Simulation summary

Nd2ZnVO6 (neodymium zinc vanadium oxide) in #123; PBEsol; total magnetic moment per atom 0.69 μ_B/atom
Fe3NiAs4 (iron nickel arsenide) in #6, on the lattice of Fe3NiP4; LDA; electronic density of states near the Fermi level (within about 0.2 eV) 0.357 states/eV per atom
SnSi5C6 in #156; PBE+D3(BJ) (remark: doubtful: it includes the strain energy of another functional's geometry); heat of formation -0.04 eV atom⁻¹
SrAl2Si2 (strontium aluminum silicide) in #164; PBEsol; cell parameter a 4.178 Å; length of lattice vector c 7.327 Å; density ρ 2.965 g/cm3; mean NN distance 2.644 Å; vs experimental value: a = 4.183, c = 7.41 Å (single crystal, 90 K, single-crystal diffraction)
Fe3Co3PtNi5 in Pm, +1.2% uniaxial strain along [001]; PBEsol; longest Co bond length in the first coordination shell 2.674 Å; average lateral strain -0.395 %
Cr12Fe11C6 (chromium iron carbide) in #225; PBE; total magnetic moment per atom 0.39 μ_B/atom
α-Ta2C in P-3m1, at 15 GPa; LDA; electronic density of states near the Fermi level (within about 0.2 eV) 0.238 states/eV per atom
TiSTe, sheet, +3% biaxial strain in its plane; r²SCAN; E_strained − E_unstrained 14.05 meV per atom; average in-plane stress (tensile positive) 2.214 N/m
wurtzite GaP in P63mc, -1.5% biaxial strain in the (0001) plane; GW (G0W0 from PBEsol); computed E_gap 1.99 eV; vs experimental value: GaP (P63mc): band gap = 2.19 eV (nanostructure, film, 10 K, photoluminescence excitation)
Cd2I3Cl in #166, -0.8% biaxial strain in the (0001) plane; PBE+D3(BJ); lowest zone-centre optic mode frequency (negative when imaginary) 37.38 cm⁻¹; average electronic part of the relative permittivity 4.787; n∞ (orientational average) 2.188
Sr2NF in #166; PET-MAD-S 1.6 (machine-learned potential) (remark: without LO-TO splitting); highest phonon wavenumber at q = 0 (without LO–TO splitting) 428 cm⁻¹
TiSnS4 (titanium tin sulfide) in #156; SevenNet-0+D3(BJ) (machine-learned potential); C44 5.70 GPa; Hill-averaged Poisson ratio 0.304
GeP, two-dimensional crystal, +1.2% biaxial strain in its plane; PBEsol; ionisation energy 5.69 eV
BaPd5 intermetallic in #191; PBEsol; density ρ 9.905 g/cm3; mean NN distance 2.760 Å; cell parameter a 5.470 Å; length of lattice vector c 4.331 Å; average distance from the Ba site to its 18 nearest neighbors 3.378 Å; vs experimental value: density = 9.66 g/cm³ (CaCu5 type, X-ray density, X-ray powder diffraction), a = 5.503, c = 4.351 Å (powder X-ray diffraction)
Fe3CoNi8 intermetallic in #47, -0.75% biaxial strain in the (100) plane; PBEsol; total magnetic moment per atom 1.21 μ_B/atom
calcite-type InBO3 in R-3c, -1.5% biaxial strain in the (0001) plane, other dimensions held; PBEsol; computed E_gap 3.13 eV; vs experimental value: unstrained InBO3 (R-3c): band gap = 5.4 eV (powder)
Mg4Se3Te in #156; SevenNet-0 (machine-learned potential); V/N 28.7 Å³/atom
Sb2SSeTe in R3m, -0.75% biaxial strain in the (0001) plane; GW (G0W0 from PBE); computed E_gap 0.66 eV
HfMoWTiO8 in Pm; PBE; electronic density of states near the Fermi level (within about 0.4 eV) 0.457 states/eV per atom; degree of spin polarisation around EF 20.14 %; largest on-site spin moment 0.737 Bohr magnetons
HfSnS4 (hafnium tin sulfide) in #11; PBEsol; V/N 20.3 Å³/atom
Ca4CBr4 in I4/mmm; PET-MAD-S 1.6+D3(BJ) (machine-learned potential); bulk modulus B0 47 GPa
PdNiGeSi in Pmc21, -1% biaxial strain in the (001) plane; PET-MAD-S 1.6 (machine-learned potential); V/N 13.9 Å³/atom
Ru2Ni intermetallic in #194; SevenNet-l3i5 (machine-learned potential); V/N 13.4 Å³/atom
B6N5As in #8; PBEsol; heat of formation -0.65 eV atom⁻¹
Cs2TeCl3I3 in R3m; revPBE; computed E_gap 1.95 eV
InFeO3 (indium iron oxide) in #221, on the lattice of LaFeO3; PBE; mean NN distance 2.096 Å; average distance from the In site to its 12 nearest neighbors 2.738 Å
HfZr3O8 (hafnium zirconium oxide) in #25, +0.5% biaxial strain in the (010) plane; r²SCAN; E_strained − E_unstrained 0.500 meV per atom; mean in-plane normal stress in the tension-positive convention 1.415 GPa
CaZrO2Se in P4/mmm; LDA; lowest zone-centre optic mode frequency (negative when imaginary) -240.4 cm⁻¹
GaTe (gallium telluride), two-dimensional crystal, +4% uniaxial strain in its plane, at right angles to a shortest lattice vector; PBEsol; hole effective mass (harmonic mean over directions) 0.344 m_e; E_strained − E_unstrained 6.811 meV per atom; 2D uniaxial stress σ (positive in tension) 1.462 N/m
Sc in #191; PBE; bulk modulus B0 54 GPa; vs experimental value: Sc (hcp, P63/mmc): bulk modulus = 54.6 GPa
TiO2-II in #60, +2% uniaxial strain along [010]; PET-MAD-S 1.6 (machine-learned potential); V/N 10.3 Å³/atom; vs experimental value: unstrained TiO2 (P42/mnm): volume = 10.41 Å³/atom (diffraction)
ZrHfGe2O8 in #119, -4.5% biaxial strain in the (001) plane, other dimensions held; PBEsol; mean NN distance 1.763 Å; shortest bond length from Ge to its first coordination sphere 1.712 Å; longest Ge bond length in the first coordination shell 1.713 Å